PBE+D3(BJ) gives a neutral sulfur interstitial (S<sub>i</sub>) in demicheleite-(Cl) (bismuth sulfochloride) (cell size N<sub>atoms</sub> = 24) a max. displacement of host atoms of 0.682 Å.
PBE predicts that a (001)-oriented rock-salt lead selenide surface (12.2-Å-thick slab) (remark: doubtful: it includes the strain energy of another functional's geometry) has a surface energy per unit area of 0.22 J m⁻².
LDA gives MnFeCo3Ni3 (P-4m2) a density of states within about 0.4 eV of the Fermi energy of 1.281 states/eV per atom, a near-E<sub>F</sub> spin polarization of -1.01 % and a highest spin moment of any atom of 2.518 μ_B.
HSE06@PBE predicts that a (100) thin film of aluminum oxide (roughly 12 angstroms thick) has a calculated bandgap of 6.05 eV.
PET-OMat-S (machine-learned potential) gives δ-Ni2Al3 (P-3m1) a cell volume per atom of 13.8 Å³ per atom.
WC gives a (110)-oriented L10 iron platinum surface (9.5-Å-thick slab) a magnetic moment of 1.70 μB per atom.
PBEsol predicts that a (10-10)-oriented tungsten mononitride surface (No. 194) (9.8-Å-thick slab) has a surface energy per unit area of 2.34 J m⁻².
TASK predicts that Cd<sub>2</sub>Mg<sub>5</sub>Hg<sub>3</sub>S<sub>8</sub>TeSe (No. 6) has an electron effective mass m* of 0.28 m₀.
In the lab, PtSi (Pnma) shows a volume of 14.95 Å³/atom (diffraction). PBE predicts that orthorhombic PtSi (Pnma) has a cell volume per atom of 15.4 Å³ per atom.
r2SCAN gives NbTaTi2Si4 (Pmmm) a density of states within about 0.4 eV of the Fermi energy of 0.453 states/eV per atom.
PBE gives a (0001)-oriented tin dioxide surface (No. 154) (8.3-Å-thick slab) (remark: doubtful: it includes the strain energy of another functional's geometry) a surface energy per unit area of 0.59 J m⁻².
PBEsol predicts that a neutral H interstitial in Fe (Fm-3m) (27-atom cell, from the pure elements) (remark: doubtful) has an energy of formation of -0.10 eV.